- RhZrLiGe (F-43m): DD-r²SCANH calculated smallest direct gap 2.458 eV
- Al3Pd2Gd (P6/mmm): HSE06 hybrid DFT net magnetic moment 1.2 μB/atom
- MoZr4N4 (I4/m): PET-MAD-S 1.6 (machine-learned potential) volume 13 Å³/atom
- Ru3LiC (Pm-3m), in the LiFe3C lattice: DFT (PBEsol) bulk modulus 496 GPa
- MnPtRu2 (Pmmm): DFT (PBEsol) volume 13 Å³/atom
- Ge6SSe2Te3 (C2/m): HSE06@PBE calculated band gap 0.5 eV
- YPd2Bi (Pm-3m): DFT (PBEsol) volume 21 Å³/atom
- Cu3VSe2Te2 (I-4m2): MACE-MPA-0 (machine-learned potential) shear modulus (Hill average) 19.43 GPa, Young's modulus (Hill average) 47.42 GPa, highest zone-centre vibration of the computed cell 315.6 cm⁻¹, energy relative to the Cmm2 order 5.442 meV/atom, Poisson's ratio (Hill average) 0.220, longitudinal speed of sound in a polycrystal 3.124 km/s
- AlCoRhMn (P-42m): MACE-MPA-0 (machine-learned potential) shear modulus (Hill average) 88.49 GPa, Young's modulus (Hill average) 229.0 GPa, highest zone-centre vibration of the computed cell 351.2 cm⁻¹, energy relative to the F-43m order 22.56 meV/atom, Poisson's ratio (Hill average) 0.294, longitudinal speed of sound in a polycrystal 6.229 km/s
- M-YTaO4 (C2/c): HSE06@PBE calculated band gap 6.0 eV; vs observed: optical gap = 5.0 eV (single crystal, absorption edge from Tauc plots of polarized transmittance)
- AsIn2AlO6 (R3): CHGNet 0.3.0 (machine-learned potential) lowest optical phonon at the zone centre (negative if imaginary) 78.52 cm⁻¹
- SnAlV6 (P3): r²SCAN+D3(BJ)-ATM formation energy -0.2 eV/atom
- InScSi2O7 (Imma), (001) plane strained biaxially by -1%: PET-MAD-S 1.6 (machine-learned potential) energy relative to the unstrained cell 3.249 meV/atom, mean in-plane stress, positive in tension -5.672 GPa
- Ga3PdPt2LaCa2 (Amm2): r2SCAN meta-GGA density of states within about 0.2 eV of the Fermi level 0.516 states/eV per atom
- In6S7 (P21/m), (001) plane strained biaxially by -1.5%: r2SCAN meta-GGA longest distance from In to its first shell of neighbours 3.065 Å, strain normal to the (001) plane 1.517 %
- monoclinic BiSrO3, (010)-plane biaxial strain: +3%, cell clamped out of plane: DFT (PBEsol) mean electron effective mass 0.42 m_e
- LiAgMoO4 (I-4): mBEEF volume 16 Å³/atom
- Mo2HfSe8 (P-3m1): rev-vdW-DF2 formation energy -0.2 eV/atom
- CoIrLu2 (P4/mmm), at 5 GPa: DFT (PBEsol) net magnetic moment 0.1 μB/atom
- HfZr2Pd4As4 (Pm): r2SCAN meta-GGA reflectance at 589 nm 51.69 %, refractive index at 589 nm 3.868, extinction coefficient at 589 nm 2.885, refractive index at 193 nm 1.873, extinction coefficient at 193 nm 1.917
- TiRh2Al5 (Cm), -0.8% uniaxial strain along [001]: r2SCAN meta-GGA longest distance from Ti to its first shell of neighbours 3.368 Å, mean transverse strain 0.291 %
- GaB2NSb2 (P3m1): PET-MAD-S 1.6 (machine-learned potential) shear modulus (Hill average) 70.19 GPa, Young's modulus (Hill average) 171.4 GPa, elastic constant C11 209.4 GPa, elastic constant C12 57.25 GPa, elastic constant C13 36.30 GPa, elastic constant C33 244.0 GPa
- PdIrHf2Si2 (P21/c): r2SCAN meta-GGA lattice constant a 7.750 Å, lattice constant b 7.510 Å, lattice constant c 6.529 Å, density 12.44 g/cm³, mean distance to the nearest neighbour 2.544 Å, β of the conventional cell 90.05 °
- CuFeSr2P2 (P-6m2): DFT-LDA (remark: not the ground state) density of states within about 0.2 eV of the Fermi level 0.832 states/eV per atom, spin polarisation near the Fermi level -79.03 %, largest spin moment on one atom 2.202 μB